With DFT-HSE06, we obtain for monoclinic Ga1 Mg1 N3 Si1 [Cc, monoclinic] (+2% biaxial strain in the (001) plane) a cell parameter a of 9.689 Å, a cell length b of 5.601 Å, a lattice constant c of 4.918 Å, a crystallographic density Dx of 4.085 g/cm^3, a mean distance to the closest neighbouring atom of 1.839 Å and a d_min(Si–first shell) of 1.731 Å. Calculations on Ba2InBi5 [I4mm] (-1.2% uniaxial strain along [110]) with DFT-PBEsol yield a cell parameter a of 7.056 Å, a lattice constant c of 10.36 Å, a crystallographic density Dx of 9.237 g/cm^3, a mean distance to the closest neighbouring atom of 3.389 Å, a d_min(Ba–first shell) of 3.529 Å and a first-shell Ba bond distance (max.) of 3.622 Å. With PET-OMat-S (machine-learned potential), we obtain for tetragonal Cr1 Pd6 Y1 [P4/mmm, tetragonal] (remark: not the ground state) a bulk modulus of 126 GPa. With PET-OMat-S (machine-learned potential), we obtain for trigonal C5 Si2 Ti1 W2 [P3m1, trigonal] a modulus of rigidity (Hill average) of 55.89 GPa, a Young's modulus E in the Hill approximation of 153.2 GPa, an elastic stiffness coefficient c11 of 300.5 GPa, an elastic stiffness coefficient c12 of 131.8 GPa, an elastic stiffness coefficient c13 of 132.4 GPa and an elastic stiffness coefficient c33 of 391.8 GPa. With DFT-PBEsol, we obtain for β-MoNi4 (-2% biaxial strain in the (110) plane) a mean atomic volume of 11.0 Å3/atom. Experimentally, unstrained MoNi4 (I4/m) has a volume of 11.66 Å³/atom (diffraction). Calculations on rhombohedral Bi1 Th1 [R-3m, rhombohedral] (+2% uniaxial strain along [0001], other dimensions held) with DFT (LDA) yield an average DOS within approximately ±0.2 eV of the Fermi level of 1.049 states/eV per atom and a mean carrier speed at the Fermi energy of 5.605 10⁵ m/s. With N12, we obtain for MgAu2SiS4 [I-42m] a me* of 0.19 m0. Calculations on cubic N2 Rb1 V1 [Fd-3m, cubic] with HSE03 yield a computed band gap Eg of 1.10 eV. With DFT-r2SCAN, we obtain for tetragonal zirconia (remark: doubtful) a directional harmonic mean hole mass ⟨1/mh*⟩⁻¹ of 1.522 m0. With rev-vdW-DF2, we obtain for monoclinic F6 N1 O2 P1 [C2/m, monoclinic] (remark: doubtful) a cell parameter a of 8.672 Å and a lattice constant c of 4.851 Å. Calculations on monoclinic As1 At3 P2 Sr6 [C2/m, monoclinic] (+2% uniaxial strain along [100]) with DFT-r2SCAN yield a first-shell P bond distance (max.) of 3.083 Å and an avg. transverse strain εT of -0.486 %. With DFT-HSE06, we obtain for trigonal Bi2 Ca1 O6 [P-31m, trigonal] a me* of 0.37 m0. With DFT-HSE06, we obtain for orthorhombic Cu1 Fe3 Ni7 Pt1 [Pmmm, orthorhombic] a formation energy from the elements of -0.25 eV atom⁻¹. With DFT-HSE06, we obtain for orthorhombic As1 Cu2 K1 O4 [I222, orthorhombic] a computed lowest direct bandgap of 2.562 eV and a directional harmonic mean hole mass ⟨1/mh*⟩⁻¹ of 1.279 m0. With TPSS, we obtain for LaLuAl2O6 [P4/mmm] (at 12 GPa) a directional harmonic mean hole mass ⟨1/mh*⟩⁻¹ of 0.839 m0. With MACE-MPA-0 (machine-learned potential), we obtain for In4AlP4Sb [R3m] (+0.5% uniaxial strain along [0001]) a mean atomic volume of 27.0 Å3/atom. Calculations on orthorhombic Pb5 Se7 Sn2 [Immm, orthorhombic] (Immm order with 29% unlike pairs) with BLYP (remark: doubtful: it includes the strain energy of another functional's geometry) yield a formation energy from the elements of -0.58 eV atom⁻¹. Calculations on monoclinic Ni1 Y2 Zn1 [P21/m, monoclinic] (+1.6% uniaxial strain along [001]) with DFT (LDA) yield a computed band gap Eg of 0.00 eV. With r2SCAN0, we obtain for triclinic C13H16Ru [P-1, triclinic] (at 2 GPa) a computed lowest direct bandgap of 5.168 eV. With DFT (LDA), we obtain for monoclinic C3H6CrN2O6 [P21/m, monoclinic] (at 2 GPa) a computed band gap Eg of 1.30 eV. With DFT-r2SCAN, we obtain for tetragonal Hf1 O8 Ta3 [I-42m, tetragonal] (on the lattice of Ta3TiO8) an average DOS within approximately ±0.4 eV of the Fermi level of 0.925 states/eV per atom. Calculations on tetragonal Al1 Ca1 Ni2 [P4/mmm, tetragonal] with DFT-r2SCAN yield an average DOS within approximately ±0.2 eV of the Fermi level of 0.549 states/eV per atom. With DFT-r2SCAN, we obtain for SrTiN2O8 [C2/c] a cell parameter a of 16.28 Å, a cell length b of 4.824 Å, a lattice constant c of 7.771 Å, a crystallographic density Dx of 3.504 g/cm^3, a mean distance to the closest neighbouring atom of 1.505 Å and a conventional unit cell angle β of 115.1 degrees. Calculations on tetragonal Cu1 Ni5 Si4 [P4/mmm, tetragonal] with DFT-PBEsol yield a formation energy from the elements of -0.40 eV atom⁻¹. Calculations on tetragonal Co4 Ge3 Nb1 [I4/mmm, tetragonal] with DFT-PBEsol yield a mean atomic volume of 12.2 Å3/atom. Calculations on trigonal C1 Hg3 N2 Ti9 [P-3m1, trigonal] (on the lattice of Ti9Zn3CN2) with optPBE-vdW yield an average DOS within approximately ±0.4 eV of the Fermi level of 0.808 states/eV per atom. With DFT-r2SCAN, we obtain for KZr2PbO6 [C2/c] an average distance from the Zr site to its 4 nearest neighbors of 2.014 Å. Calculations on trigonal Hg2 S1 Se2 Zn1 [P3m1, trigonal] with DFT-r2SCAN (remark: doubtful) yield a formation energy from the elements of -0.22 eV atom⁻¹. With DFT-PBEsol, we obtain for Sr2Ni3Ag4 [Fmmm] a lowest zone-center optical phonon frequency (negative if imaginary) of 38.98 cm^-1. With DFT-PBEsol, we obtain for trigonal Cu1 Sc1 Se2 [P3m1, trigonal] a bulk modulus of 80 GPa. With vdW-DF3-opt2, we obtain for As [Pm-3m] a mean atomic volume of 20.3 Å3/atom. Experimentally, As (R-3m) has a volume of 21.30 Å³/atom (4 K, diffraction). Calculations on orthorhombic Bi1 K1 Mg2 Rb1 Sb1 [Amm2, orthorhombic] with DFT-r2SCAN (remark: doubtful: it includes the strain energy of another functional's geometry) yield a total-energy difference E − E(ordered Imm2) of -0.210 meV atom⁻¹.